fergusonite NbSmO₄ by r2SCAN => density 6.55 g/cm³, energy above competing phases -123 meV/atom
CuPtCo₂ [P3̄m1] by r2SCAN => density 12.72 g/cm³, energy above competing phases 52 meV/atom, cohesive energy 4.84 eV/atom, states at Fermi level 0.69 per eV per atom
zircon-type YPO₄ by r2SCAN => density 4.25 g/cm³, energy above competing phases -193 meV/atom, cohesive energy 6.45 eV/atom; vs expt.: density 4.307 g/cm³ (xenotime (zircon type), 299 K, X-ray density, X-ray diffraction)
C14 SrMg2 [P63/mmc] by r2SCAN => density 2.40 g/cm³, energy above competing phases -42 meV/atom, cohesive energy 1.85 eV/atom, states at Fermi level 0.67 per eV per atom
BeIr₂KB [I4mm] by r2SCAN => density 7.89 g/cm³, energy above competing phases 127 meV/atom, cohesive energy 5.29 eV/atom, states at Fermi level 0.22 per eV per atom
In₂Hf₃N₂ [R3̄m] by r2SCAN => density 11.49 g/cm³, energy above competing phases 98 meV/atom, cohesive energy 5.90 eV/atom, states at Fermi level 0.51 per eV per atom
SrLa3Ga4Al2 [Amm2] by r2SCAN => density 5.23 g/cm³, cohesive energy 3.82 eV/atom
SrCa4O5 [C2/m] by r2SCAN => density 3.77 g/cm³, energy above competing phases 20 meV/atom, cohesive energy 5.58 eV/atom
SrTlF₅ [C2/c] by r2SCAN+rVV10 => density 6.96 g/cm³, energy above competing phases -1 meV/atom, cohesive energy 4.31 eV/atom
Ni₇Ba₁₂ [R3̄m] by r2SCAN => density 4.16 g/cm³, cohesive energy 2.84 eV/atom, states at Fermi level 0.86 per eV per atom
Mg3Pd2Hg [P4/mmm] by r2SCAN => density 7.80 g/cm³, energy above competing phases 2 meV/atom, cohesive energy 2.86 eV/atom, states at Fermi level 0.32 per eV per atom
fcc U, treated as non-magnetic by PBE => density 18.22 g/cm³, cohesive energy 5.88 eV/atom, states at Fermi level 5.099 per eV per atom; vs expt.: U (Cmcm): cohesive energy 536 kJ/mol (atomisation enthalpy); U (α, Cmcm): density 18.97 g/cm³ (298 K)
B2 AlIr [Pm3̄m] by r2SCAN => density 13.58 g/cm³, cohesive energy 6.40 eV/atom, states at Fermi level 0.19 per eV per atom; vs expt.: density 13.709 g/cm³ (X-ray)
Gd₃O₄I [I4̄m2] by r2SCAN => density 6.84 g/cm³, energy above competing phases 92 meV/atom, cohesive energy 6.43 eV/atom
ZnLi₂F₄ [P4₁22] by r2SCAN => density 3.59 g/cm³, energy above competing phases 7 meV/atom, cohesive energy 4.08 eV/atom
RhOsLa₂Ge₂ [P4̄m2] by r2SCAN => density 8.97 g/cm³, energy above competing phases 56 meV/atom, cohesive energy 5.63 eV/atom, states at Fermi level 0.53 per eV per atom
pyrite-type PtP2 [Pa-3] by r2SCAN => density 9.10 g/cm³, energy above competing phases -352 meV/atom, cohesive energy 4.94 eV/atom; vs expt.: density 9.01 g/cm³ (298 K)
FeSr₂H₆ [Fm3̄m] by r2SCAN => density 3.88 g/cm³, energy above competing phases -140 meV/atom, cohesive energy 3.05 eV/atom
Cd4Zn [P-3m1] by r2SCAN+rVV10 => density 8.60 g/cm³, cohesive energy 1.34 eV/atom, states at Fermi level 0.293 per eV per atom
MgSc2O4 [Fd-3m] by r2SCAN => density 3.54 g/cm³, cohesive energy 6.58 eV/atom
Rb3LuBr6 [P21/c] by r2SCAN+rVV10 => density 4.07 g/cm³, energy above competing phases 23 meV/atom, cohesive energy 3.65 eV/atom
AcCl3 [P63/m] by r2SCAN => density 4.71 g/cm³, energy above competing phases -1463 meV/atom, cohesive energy 4.74 eV/atom; vs expt.: density 4.81 g/cm³ (hexagonal, 293 K)
perovskite SrHfS3 [Pnma] by r2SCAN+rVV10 => density 5.23 g/cm³, cohesive energy 5.68 eV/atom
A-type La₂O₃ by r2SCAN => density 6.59 g/cm³, energy above competing phases -448 meV/atom, cohesive energy 6.96 eV/atom; vs expt.: density 6.51 g/cm³ (theoretical full density), cohesive energy 7.03 eV per atom (with the zero-point motion left in, extrapolated to 0 K, from enthalpies of formation and atomisation)